DFT results

1. ordered Mg₀.₆Zn₀.₄O in Immm: r2SCAN volume 9.5 Å³ per atom
2. InGaS₃ in R3c, (112̄0) surface, slab thickness = 9.5 Å: PBE0@PBE calculated smallest direct gap 2.638 eV; vs experiment: bulk InGaS3 (P61): band gap 2.73 eV (imaging spectroscopic ellipsometry)
3. PdSe₂ in Pa3̄, (0 0 1) surface, slab thickness = 12.7 Å: PBEsol work function 4.88 eV; vs experiment: PdSe2 (puckered pentagonal layered, Pbca): work function 4.88 eV (film, 20 layers, Kelvin probe force microscopy)
4. TaMoSe₄ in P6̄m2, I_{Se} (next to 3 Mo), 1 of 16 replaced: PBE+D3(BJ) density of states within about 0.4 eV of the Fermi level 0.405 states/eV per atom
5. MgZn₅O₆ in Cm, Mg_{Zn}⁰ (site 5 of 5), calculated in a cell of 24 atoms: PBE mean outward shift of the defect site's first shell of neighbours -0.019 Å, largest shift of a host atom 0.029 Å
6. ordered Zn₀.₅Cd₀.₅In₂S₄ in F4̄3m: PBEsol+D3 energy of mixing from ZnIn2S4 and CdIn2S4 in the Fd-3m structure 6.423 meV/atom
7. Li₂ZnSi₃ in P3m1, (112̄0) surface, slab thickness = 4.1 Å: PBEsol electron affinity 3.49 eV
8. Bi₅SbNi₆ in R32: SevenNet-l3i5 (machine-learned potential) formation energy -0.08 eV per atom
9. CoPd in P6̄m2: r2SCAN density of states within about 0.2 eV of the Fermi level 0.882 states/eV per atom, mean Fermi velocity 3.817 10⁵ m/s, spin polarisation near the Fermi level -72.19 %, largest spin moment on one atom 2.152 μB; vs experiment: CoPd (alloy, Fm-3m): ordered moment 2 μB (for Co, neutron diffuse scattering)
10. NaTaN₂ in R3̄m, (112̄0) surface, slab thickness = 7.8 Å: HSE06@PBE electron affinity 2.31 eV
11. HfO2 in Pca21, (100) surface, 5.3 Å film: PET-OMAD-S (machine-learned potential) (remark: doubtful: the cells may differ in a second way, such as a distortion that only some of them made, so their differences needn't come from the stated change) surface energy 1.33 J/m²
12. ordered Zr₀.₅Ti₀.₅H in Pmmm, Cᵢ⁰, calculated in a cell of 32 atoms: PBEsol density of states within about 0.4 eV of the Fermi level 0.526 states/eV per atom
13. GaS in R3m, 2D slab, N = 4 layers: PBE0@PBE calculated band gap 3.09 eV; vs experiment: GaS (3-layer polytype, R3m): band gap 2.53 eV (nanostructure, optical)
14. VPBr in P3m1: PBE+D3(BJ) calculated band gap 0.00 eV
15. TaW in Cmmm, Zr_{Ta}, 1 of 16 replaced: r2SCAN density of states within about 0.4 eV of the Fermi level 0.755 states/eV per atom
16. Th₂AsPTe₂ in P4̄m2: r2SCAN+SOC density of states within about 0.4 eV of the Fermi level 0.239 states/eV per atom, energy of mixing from ThAsTe and ThPTe in the P4/nmm structure 5.098 meV/atom